DFT results

graphite (C) (No. 194), two-dimensional structure, 3 ML by r2SCAN meta-GGA => vacuum work function 4.35 eV; vs measured: C (graphene, P63/mmc): work function 4.6 eV (monolayer)
TiSnSe₄ (No. 164), vanadium substitutional on titanium, +1% biaxial strain in the (0001) plane, 1/4 doping by DFT-LDA (remark: doubtful: it includes the strain energy of another functional's geometry) => substitution energy E_sub 1.80 eV
HfSiO₄ (No. 65), (010) slab, 9.8 Å thick by HSE06@PBE => ionization energy 8.09 eV
Au2In3Sn (R-3m), (10-11) surface, 8.0 Å film by r2SCAN meta-GGA => vacuum work function 4.22 eV
TiCuAl₄ (No. 129), Ta_Ti, on 1 of 4 sublattice sites by DFT-LDA (remark: doubtful: it includes the strain energy of another functional's geometry) => substitution energy E_sub 0.59 eV
Ta₂Nb₂As₃P (No. 1) by PET-MAD-S 1.6 (machine-learned potential) => G_Hill 94.97 GPa, polycrystalline Young's modulus (Hill) 238.5 GPa, ω_max(Γ) of the simulation cell 342.0 cm⁻¹, excess enthalpy over a mechanical mixture of C2 Nb₄As₃P and C2 Ta₄As₃P 0.629 meV atom⁻¹, Poisson's ratio (Voigt–Reuss–Hill average) 0.256, polycrystalline longitudinal elastic wave velocity vl 5.443 km/s
wurtzite SiC, P_C, on 1 of 24 sublattice sites by r2SCAN meta-GGA => substitution energy E_sub 3.57 eV
ordered HgSe₀.₅Te₀.₅ (No. 26) by PBE+D3(BJ) => formation energy -0.11 eV/atom
hcp Al, (101̄0) slab, 9.9 Å thick by revPBE => vacuum work function 4.03 eV; vs measured: Al (phase not stated): work function 4.28 eV (electrode, literature value used for barrier calculation)
Ni₆GaSi (No. 123), Pt_Ni (next to 8 Ni and 4 Si), doped with 4.17% platinum by GGA-PBEsol => lattice parameter along the a axis 3.511 angstrom, c lattice constant 7.046 angstrom, ⟨d⟩ from the doped site to its 12 NNs 2.519 angstrom, lattice volume change on a per-atom basis 1.768 %
Mo₃TeSe₅, two-dimensional structure by PBE0@PBE => calculated VBM–CBM gap 2.52 eV
cubic perovskite SrFeO₃ by HSEsol => maximum spin magnetic moment on a single atom 3.670 Bohr magnetons; vs measured: ordered moment 2.96 μB (cubic perovskite, single crystal, for Fe, 2 K, single-crystal neutron diffraction)
α-MgH2 (P42/mnm), (100) surface, 15.6 Å film by HSE06 hybrid DFT => electron affinity 2.48 eV
KHS (No. 11) by PBE+D3(BJ) (remark: doubtful: it includes the strain energy of another functional's geometry) => formation energy -0.87 eV/atom; vs measured: KHS (R-3m): formation enthalpy -64.5 kcal/mol
spinel CdAl₂O₄ (No. 227), Hᵢ⁰, 28-atom simulation cell, with respect to the elemental phases by GGA-PBE => formation enthalpy 2.60 eV
Ga₂Al₃As₃Sb₂ (No. 160), (112̄0) slab, 8.3 Å thick by revPBE+D3(BJ) => electron affinity 4.00 eV